MACE-MPA-0 (machine-learned potential) run on orthorhombic Pd2Fe2CoPtNi2 (space group Pmmm, orthorhombic), (1,1) superlattice finished: shear modulus (Hill average) = 86.39 GPa, Young's modulus (Hill average) = 224.9 GPa
PET-OMat-S (machine-learned potential) run on monoclinic CoIrNi2Cu4 (space group Pm, monoclinic), (1,1) superlattice finished: shear modulus (Hill average) = 69.68 GPa, Young's modulus (Hill average) = 183.9 GPa, Poisson's ratio (Hill average) = 0.320, longitudinal speed of sound in a polycrystal = 4.915 km/s, transverse speed of sound in a polycrystal = 2.530 km/s, elastic Debye temperature = 369.7 K
PET-OMAD-S (machine-learned potential) run on orthorhombic HfZrV2Re2 (space group Imm2, orthorhombic), (1,1) superlattice finished: shear modulus (Hill average) = 45.03 GPa, Young's modulus (Hill average) = 124.8 GPa, highest zone-centre vibration of the computed cell = 329.9 cm⁻¹, Poisson's ratio (Hill average) = 0.385, longitudinal speed of sound in a polycrystal = 4.390 km/s, transverse speed of sound in a polycrystal = 1.896 km/s
PET-OMAD-S (machine-learned potential) run on orthorhombic Au2CuPdIn3Sn (space group Pmm2, orthorhombic), (1,1) superlattice finished: shear modulus (Hill average) = 13.16 GPa, Young's modulus (Hill average) = 37.61 GPa, highest zone-centre vibration of the computed cell = 177.2 cm⁻¹
SevenNet-0 (machine-learned potential) run on Sn4S4SeTe3 (space group Cm) finished: shear modulus (Hill average) = 10.19 GPa, Young's modulus (Hill average) = 26.92 GPa, Poisson's ratio (Hill average) = 0.321, longitudinal speed of sound in a polycrystal = 2.729 km/s, transverse speed of sound in a polycrystal = 1.401 km/s, elastic Debye temperature = 153.1 K
PBE run on ScAlIn2N4 (space group P2/c), 2 + 2 superlattice finished: shear modulus (Hill average) = 107.7 GPa, Young's modulus (Hill average) = 270.8 GPa, hole mass (harmonic mean over directions) = 0.479 m_e
LAK run on zinc-blende SiGe, (1,1) superlattice finished: shear modulus (Hill average) = 65.43 GPa, Young's modulus (Hill average) = 154.5 GPa
PBE run on AlGaP2 (space group P-4m2), 3 + 3 superlattice finished: shear modulus (Hill average) = 49.26 GPa, Young's modulus (Hill average) = 122.5 GPa, Poisson's ratio (Hill average) = 0.244, Vickers hardness (empirical estimate) = 7.438 GPa, longitudinal speed of sound in a polycrystal = 6.785 km/s, transverse speed of sound in a polycrystal = 3.949 km/s
PET-OMAD-S (machine-learned potential) run on monoclinic ScVSiGe (space group P2_1, monoclinic), (2,2) superlattice finished: shear modulus (Hill average) = 73.14 GPa, Young's modulus (Hill average) = 184.1 GPa
PET-OMat-S (machine-learned potential) run on tetragonal Hf2AlAsTe2 (space group P-4m2, tetragonal) finished: shear modulus (Hill average) = 38.90 GPa, Young's modulus (Hill average) = 91.89 GPa, elastic constant C11 = 157.9 GPa, elastic constant C12 = 58.40 GPa, elastic constant C13 = 32.37 GPa, elastic constant C33 = 30.32 GPa
SevenNet-0+D3(BJ) (machine-learned potential) run on tetragonal GaBP2O8 (space group P-4, tetragonal), (1,1) superlattice finished: shear modulus (Hill average) = 33.15 GPa, Young's modulus (Hill average) = 78.71 GPa, Poisson's ratio (Hill average) = 0.187, longitudinal speed of sound in a polycrystal = 5.323 km/s, transverse speed of sound in a polycrystal = 3.302 km/s, elastic Debye temperature = 469.4 K
PBEsol run on In2PAs (space group P-4m2) finished: shear modulus (Hill average) = 28.61 GPa, Young's modulus (Hill average) = 74.13 GPa, elastic constant C11 = 104.9 GPa, elastic constant C12 = 28.91 GPa, elastic constant C13 = 47.86 GPa, elastic constant C33 = 84.79 GPa
PET-OMat-S (machine-learned potential) run on In2AlAs2Sb (space group Imm2) finished: shear modulus (Hill average) = 25.76 GPa, Young's modulus (Hill average) = 65.67 GPa, highest zone-centre vibration of the computed cell = 316.4 cm⁻¹
LDA run on zinc-blende GaAs (space group F-43m, cubic) finished: shear modulus (Hill average) = 44.44 GPa, Young's modulus (Hill average) = 111.6 GPa, elastic constant C11 = 117.1 GPa, elastic constant C12 = 55.43 GPa, elastic constant C44 = 56.78 GPa, Poisson's ratio (Hill average) = 0.255 [lab value: shear modulus = 46.6 GPa, Young's modulus = 120.4 GPa (zincblende, isotropic polycrystal average), C11 = 118.8 GPa (zinc blende), C12 = 53.8 GPa (zinc blende, 300 K), C44 = 59.4 GPa (zincblende, single crystal, pure), Poisson's ratio = 0.29 (sphalerite)]
SevenNet-l3i5+D3(BJ) (machine-learned potential) run on trigonal ScGaIn2O6 (space group P-3m1, trigonal), (2,2) superlattice finished: shear modulus (Hill average) = 62.24 GPa, Young's modulus (Hill average) = 165.0 GPa, Poisson's ratio (Hill average) = 0.326, longitudinal speed of sound in a polycrystal = 6.393 km/s, transverse speed of sound in a polycrystal = 3.250 km/s, elastic Debye temperature = 468.4 K
Stillinger-Weber (force field) run on trigonal HgZnS2 (space group P3m1, trigonal) finished: shear modulus (Hill average) = 28.10 GPa, Young's modulus (Hill average) = 76.10 GPa, elastic constant C11 = 130.3 GPa, elastic constant C12 = 67.38 GPa, elastic constant C13 = 63.95 GPa, elastic constant C33 = 130.1 GPa
PET-OMat-S (machine-learned potential) run on tetragonal ScGaAlN3 (space group I4mm, tetragonal) finished: shear modulus (Hill average) = 142.3 GPa, Young's modulus (Hill average) = 348.2 GPa, elastic constant C11 = 419.1 GPa, elastic constant C12 = 39.73 GPa, elastic constant C13 = 157.3 GPa, elastic constant C33 = 345.5 GPa
PET-OMAD-S (machine-learned potential) run on monoclinic Pd2SiGe (space group P2_1/c, monoclinic), (2,2) superlattice finished: shear modulus (Hill average) = 50.88 GPa, Young's modulus (Hill average) = 136.7 GPa, Poisson's ratio (Hill average) = 0.344, longitudinal speed of sound in a polycrystal = 4.984 km/s, transverse speed of sound in a polycrystal = 2.434 km/s, elastic Debye temperature = 328.9 K
PBEsol run on rhombohedral Al2AsP (space group R3m, rhombohedral), (2,2) superlattice finished: shear modulus (Hill average) = 42.48 GPa, Young's modulus (Hill average) = 108.1 GPa, Poisson's ratio (Hill average) = 0.273, Vickers hardness (empirical estimate) = 6.414 GPa, longitudinal speed of sound in a polycrystal = 6.660 km/s, transverse speed of sound in a polycrystal = 3.724 km/s
PET-OMAD-S (machine-learned potential) run on monoclinic Au3CuSn2Sb2 (space group P2/m, monoclinic), (1,1) superlattice finished: shear modulus (Hill average) = 23.02 GPa, Young's modulus (Hill average) = 63.59 GPa, highest zone-centre vibration of the computed cell = 186.6 cm⁻¹, Poisson's ratio (Hill average) = 0.382, longitudinal speed of sound in a polycrystal = 3.332 km/s, transverse speed of sound in a polycrystal = 1.459 km/s
MACE-MPA-0 (machine-learned potential) run on monoclinic Al3P2As (space group Cm, monoclinic) finished: shear modulus (Hill average) = 38.19 GPa, Young's modulus (Hill average) = 100.1 GPa, highest zone-centre vibration of the computed cell = 419.0 cm⁻¹, Poisson's ratio (Hill average) = 0.311, Vickers hardness (empirical estimate) = 5.766 GPa, longitudinal speed of sound in a polycrystal = 7.070 km/s
PET-OMat-S (machine-learned potential) run on FeCo2BSn (space group P4/mmm) finished: shear modulus (Hill average) = 91.10 GPa, Young's modulus (Hill average) = 232.6 GPa, elastic constant C11 = 366.1 GPa, elastic constant C12 = 80.56 GPa, elastic constant C13 = 78.07 GPa, elastic constant C33 = 356.5 GPa
SevenNet-0 (machine-learned potential) run on diamond-cubic Ge (space group Fd-3m) finished: shear modulus (Hill average) = 11.52 GPa, Young's modulus (Hill average) = 31.75 GPa, elastic constant C11 = 61.07 GPa, elastic constant C12 = 34.16 GPa, elastic constant C44 = 10.39 GPa [lab value: shear modulus = 53.82 GPa (298 K, quasi-isotropic), Young's modulus = 129 GPa, C11 = 126 GPa (cubic, single crystal), C12 = 48 GPa (cubic, single crystal, 298 K), C44 = 66.7 GPa (cubic, single crystal)]
PET-OMat-S (machine-learned potential) run on MnFeNi (space group I4mm) finished: shear modulus (Hill average) = 59.18 GPa, Young's modulus (Hill average) = 147.3 GPa, elastic constant C11 = 218.3 GPa, elastic constant C12 = -20.07 GPa, elastic constant C13 = 86.95 GPa, elastic constant C33 = 123.4 GPa [lab value: MnFeNi (alloy, Fm-3m): shear modulus = 76.1 GPa (293 K)]